r²SCAN predicts that Te substituting for As in a sheet of AsP3 (1 in 12) (remark: doubtful) has a conduction band minimum below the vacuum level of 4.3 eV.
r²SCAN+rVV10 predicts that Cl_Se (next to 1 Nb and 2 Ti) in a sheet of Nb2TiSe6 (niobium titanium selenide) (substituted fraction x = 1/18) has a near-Fermi-level density of states (DOS, window half-width ≈ 0.4 eV) of 0.363 states/eV per atom.
HSE06 predicts that Cd substituting for Mg in MgC2 in P42/mnm (1 in 16) has a lattice parameter along the a axis of 3.931 angstrom, a lattice parameter c of 4.999 angstrom, a mean dopant-site bond length (CN = 2) of 2.172 angstrom and a relative change in volume per atom of 1.206 %.
r²SCAN predicts that YBiO3 (yttrium bismuth oxide) in R-3 has a calculated minimum direct energy gap of 3.073 eV. Measurements on YBiO3 (defective fluorite-type cubic, Fm-3m) find a smallest direct gap of 3.6 eV (film, spectroscopic ellipsometry and optical transmission).
r²SCAN gives intermetallic Nb2Co3Cu in R-3m (remark: doubtful: a missing or small moment may come from starting with too little spin, or none) a near-Fermi-level density of states (DOS, window half-width ≈ 0.4 eV) of 1.325 states/eV per atom.
PBEsol gives MgPt3 in Pm-3m a near-Fermi-level density of states (DOS, window half-width ≈ 0.2 eV) of 0.866 states/eV per atom and an average v_F of 4.516 10⁵ m/s.
GAM predicts that intermetallic ZrNi2Sn in P63/mmc has a near-Fermi-level density of states (DOS, window half-width ≈ 0.2 eV) of 0.707 states/eV per atom.
HSE06 predicts that the (001) surface of Zr8Cu in I4/mmm (4.2 Å film) (remark: doubtful: it includes the strain energy of another functional's geometry) has a surface energy σ of 1.3 J/m².
mBEEF gives neutral Hf_Pt in intermetallic MgHfPtPd in F-43m (32-site supercell, all Δμ = 0 relative to the elemental phases) (remark: doubtful: it includes the strain energy of another functional's geometry) an E_form of 3.7 eV.
SCAN gives neutral Vac_As (next to 1 As and 3 Pt) in Pt3AuAs8 (platinum gold arsenide) in R-3 (24-site supercell, all Δμ = 0 relative to the elemental phases) (remark: doubtful: it includes the strain energy of another functional's geometry) an E_form of 2.8 eV.
SCAN gives TaMoO4 in I41md (remark: doubtful: it includes the strain energy of another functional's geometry) an enthalpy of formation of -2.5 eV atom⁻¹.
LDA gives neutral Al_Ge in YRhAl4Ge2 (yttrium rhodium aluminum germanide) in R-3m (32-site supercell, all Δμ = 0 relative to the elemental phases) (remark: doubtful: it includes the strain energy of another functional's geometry) an E_form of 1.4 eV.
PET-OMAD-S (machine-learned potential) gives Ba2GeAs2 in P21/c a cell volume per atom of 31 Å³/atom.
PET-OMat-S (machine-learned potential) predicts that SrB2C2 in P4/mbm has a stiffness matrix element C44 of 49.99 GPa, an isotropic Poisson ratio (VRH) of 0.214, a polycrystalline longitudinal elastic wave velocity v_l of 8.072 km s⁻¹, a polycrystalline shear wave velocity of 4.869 km s⁻¹ and a Θ_D (elastic) of 699.5 K.
r²SCAN predicts that Bi substituting for Si in FeAl3Si2 in Pbcn (1 in 8) has a near-Fermi-level density of states (DOS, window half-width ≈ 0.4 eV) of 0.231 states/eV per atom.
HISS predicts that intermetallic Mg4HfAg5 (101) in P4/mmm (d_slab = 12.5 Å) has a calculated energy gap of 0.0 eV.
rev-vdW-DF2 predicts that SnSi6C (010) in Cm (d_slab = 5.5 Å) (remark: doubtful: it includes the strain energy of another functional's geometry) has a surface energy σ of 1.2 J/m².
r²SCAN predicts that Mg4La4N4S3O in Cm has an orientationally averaged effective hole mass (harmonic average) of 1.440 m₀.
r²SCAN gives Sc2Nb2BiAs (scandium niobium bismuth arsenide) in Cmcm an enthalpy of formation of -0.7 eV atom⁻¹.
TASK gives the (001) surface of RhIn4 in P4/mmm (12.0 Å film) a vacuum work function of 3.5 eV.
BEEF-vdW predicts that neutral Vac_Ce in NaCeSe2 (sodium cerium selenide) in R-3m (28-atom supercell) has a calculated largest gap near E_F of 0.853 eV and a calculated E_LUMO − E_HOMO of 0.000 eV.
OFR2 gives P_Si (site 5 of 8) in GeSi8C in Imm2 (substituted fraction x = 1/40) a near-Fermi-level density of states (DOS, window half-width ≈ 0.4 eV) of 0.133 states/eV per atom.
PBEsol+D3(BJ) predicts that intermetallic BaCaSn (001) in Pnma (d_slab = 4.8 Å) (remark: doubtful) has a calculated energy gap of 1.0 eV.
PBEsol predicts that neutral B_i in intermetallic Sr4ZnIn in P4/mmm (24-atom supercell) has a near-Fermi-level density of states (DOS, window half-width ≈ 0.4 eV) of 0.816 states/eV per atom.